[r2SCAN] CaFe2PSi in I4mm, neutral silicon on the iron site, supercell of 25 atoms: mean outward shift of the defect site's first shell of neighbours = 0.157 Å, largest shift of a host atom = 0.175 Å
[HSE06] GeHfO8Sn2 in Cmmm: theoretical band gap = 3.71 eV
[SevenNet-l3i5+D3(BJ) (machine-learned potential)] silver dithionate in C2/m: volume = 15.4 Å³ per atom
[optB88-vdW] LaI2 in Cm, neutral I vacancy (site 1 of 2), 36-atom cell: density of states within about 0.4 eV of the Fermi level = 0.864 states/eV per atom
[PBEsol] beta-germanium nitride in P63/m, nickel-on-germanium substitution, 1/18 substitution (remark: doubtful: the cell isn't fully relaxed): theoretical widest gap near the Fermi level = 1.066 eV, theoretical gap between filled and empty levels = 0.000 eV
[PBEsol] CrFeTa2 in Fm-3m: density of states within about 0.4 eV of the Fermi level = 0.690 states/eV per atom
[r2SCAN+D3(BJ)] ClMo3Se7Ta in Amm2, two solute atoms near each other: density of states within about 0.4 eV of the Fermi level = 0.426 states/eV per atom, interaction energy of the pair (negative for attraction) = 0.337 eV
[HSE06] AlCuTe4Zn2 in I-42m, indium-on-aluminum substitution, 1/5 substitution: substitution energy = 0.39 eV
[PBE0] HfO7Si2Sn in C2: theoretical widest gap near the Fermi level = 4.870 eV, theoretical gap between filled and empty levels = 4.870 eV
[MS-PBEl] Ca6NiSb2 in P-62m (remark: doubtful: it includes the strain energy of another functional's geometry): formation energy = -0.52 eV per atom
[WC] Cd2HgSe4Sn in I-4 (remark: doubtful: it includes the strain energy of another functional's geometry): energy of mixing from SnHg3Se4 and SnCd3Se4 in the I-42m structure = 1.901 meV/atom
[HSE06] Au2S5SeSr2Y2 in Pm: density = 5.663 g/cm³, mean distance to the nearest neighbour = 2.694 Å, lattice constant a = 8.280 Å, lattice constant b = 4.028 Å, lattice constant c = 8.943 Å, β of the conventional cell = 104.2 °
[r2SCAN+D4] MgS5SeZn5 in Pm, gold-on-zinc substitution (site 3 of 5), 1/20 substitution: net spin moment of the cell = 1 μB, largest spin moment on one atom = 0.250 μB
[r2SCAN] AuPd4Zn5 in P4/mmm, (110) surface, slab thickness = 4.1 Å: surface energy = 1.36 J/m²
[vdW-DF2] hexagonal close-packed nickel, (10-11) surface, slab thickness = 9.4 Å: magnetic moment = 0.68 μB per atom
[r2SCAN] clausthalite (lead selenide), sodium-on-lead substitution, 12.5% Na substitution: lattice constant a = 6.116 Å, mean distance from the doped site to its 6 nearest neighbours = 3.034 Å, change in volume per atom = -2.964 %
[HSE06] MoNb2V in Fm-3m, (110) surface, slab thickness = 8.9 Å: work function = 4.60 eV
[PBEsol] Ni3PtSi4 in P21/m, (010) surface, slab thickness = 8.5 Å: surface energy = 1.92 J/m²
[r2SCAN+D3(BJ)] 6H-lead(II) iodide, 2D form, 1 layer thick: ionization energy = 6.64 eV
[PBEsol+DMFT] perovskite CrInO3, (001) surface, slab thickness = 7.7 Å (remark: not the ground state): largest lasting moment of a d shell in the paramagnet = 2.909 μB, largest instantaneous moment of a d shell = 3.046 μB
[r2SCAN+rVV10] NbS2Se2W in P3m1, neutral tungsten interstitial, supercell size: 48 atoms, reference: pure elements: formation energy = 5.30 eV
[SCAN+rVV10] Ag2CdS4Si in I-42m, (100) surface, slab thickness = 5.5 Å: theoretical smallest direct gap = 2.724 eV; vs experiment: bulk Ag2CdS4Si (Pmn21): band gap = 2.56 eV (powder, diffuse reflectance)
[PBEsol] AuNi2Zn in Pmmn, (100) surface, slab thickness = 8.5 Å (remark: doubtful: the cells may differ in a second way, such as a distortion that only some of them made, so their differences needn't come from the stated change): surface energy = 1.58 J/m²
[HSE06] InGa5As3Sb3 in Pmm2, neutral As vacancy (site 3 of 3), 24-atom cell, from the pure elements (remark: doubtful: it includes the strain energy of another functional's geometry): formation energy = 3.34 eV